Simulation summary

compound; symmetry; system; experiment; method; remark; result
MgHfN2; R-3m, rhombohedral; -; -; r2SCAN; -; "lattice constant a 3.173 Å; unit-cell edge length c 15.31 Å; calculated density 8.616 g cm⁻³; average nearest-neighbor distance 2.213 Å; minimum first-shell distance around Hf 2.194 Å; maximum distance from Hf to its first-shell neighbors 2.194 Å"
BaCaBeSb2; Cmc2_1, orthorhombic; biaxial ε_∥ = -1.6%, (100) plane; -; PET-OMat-S (machine-learned potential); without LO-TO splitting; highest optical phonon frequency at Γ 353 cm-1
Zr4Fe2Ni2Bi3Sb; C2, monoclinic; -; -; PET-OMat-S (machine-learned potential); -; minimum optical phonon frequency ω_min at the Γ point (imaginary modes negative) 69.72 cm-1
Y3ZnCu2; P4/mmm, tetragonal; -; -; PET-MAD-S 1.6 (machine-learned potential); -; minimum optical phonon frequency ω_min at the Γ point (imaginary modes negative) 61.32 cm-1
alpha-rhombohedral B; -; biaxial ε_∥ = -1.2%, (0001) plane; unstrained B (R-3m): volume 7.32 Å³/atom (diffraction); LDA; -; average volume per atom 6.9 Å3/atom
Pt2S3Te; P3m1, trigonal; biaxial ε_∥ = +1.5%, (0001) plane; -; LDA; -; mean density of states in a window of roughly ±0.2 eV centred on E_F 0.252 states/eV per atom
Ga4BP4Sb; R3m, rhombohedral; under an applied pressure of 12 GPa; -; PBEsol; without LO-TO splitting; highest optical phonon frequency at Γ 589 cm-1
Ta5W3; Cmmm, orthorhombic; -; -; r2SCAN; -; "EPC constant λ 0.572; electron mean free path at 300 K 6.370 nm"
KRbLaYTe4; P2/m, monoclinic; biaxial ε_∥ = +0.8%, (001) plane; -; PBEsol; -; average volume per atom 37.4 Å3/atom
Cu4Sn2Se3STe2; P1; -; -; PBEsol; -; average volume per atom 23.7 Å3/atom
CoPt4Ni; P4/mmm, tetragonal; uniaxial strain ∥ [100]: +2.25%; -; r2SCAN; -; "mean density of states in a window of roughly ±0.2 eV centred on E_F 0.791 states/eV per atom; degree of spin polarisation around E_F -53.73 %; max. atomic spin moment m_s 2.241 μB; E_strained − E_unstrained 6.607 meV atom⁻¹; applied uniaxial stress (σ > 0 for tension) 6.277 GPa"
4H-SiC; -; under an applied pressure of 15 GPa; SiC (4H, P63mc) at ambient pressure: thermal conductivity 4.9 W/(cm K) (300 K), thermal conductivity 471 W/(m K) (single crystal, in the basal plane, 300 K, semi-insulating), thermal conductivity 324 W/(m K) (single crystal, along c, 300 K, semi-insulating); PET-OMAD-S (machine-learned potential); -; "average lattice thermal conductivity at 300 K 641.1 W/m-K; lattice thermal conductivity perpendicular to the c axis at 300 K 694.0 W/m-K; lattice thermal conductivity parallel to c (300 K) 535.3 W/m-K; isotropic average of the lattice thermal conductivity tensor at 300 K in the absence of isotopic disorder 740.6 W/m-K"
Sr2ScTaO6; P4/mmm, tetragonal; -; -; HSEsol; -; theoretical min. direct gap 4.460 eV
Cs2LiRhF6; P-3m1, trigonal; -; -; HSE06; doubtful; electron effective mass 6.22 mₑ
Ba2RuZnO6; Fm-3m, cubic; uniaxial strain ∥ [111]: +2%; -; r2SCAN; not the ground state; "lattice constant a 8.096 Å; calculated density 6.726 g cm⁻³; average nearest-neighbor distance 2.132 Å; minimum first-shell distance around O 1.931 Å; maximum distance from O to its first-shell neighbors 2.117 Å; ⟨ε_⊥⟩ -0.487 %"
Sn2Ge3SeTe4; R3m, rhombohedral; biaxial ε_∥ = -1.6%, (11-20) plane; -; r2SCAN+rVV10; without LO-TO splitting; highest optical phonon frequency at Γ 178 cm-1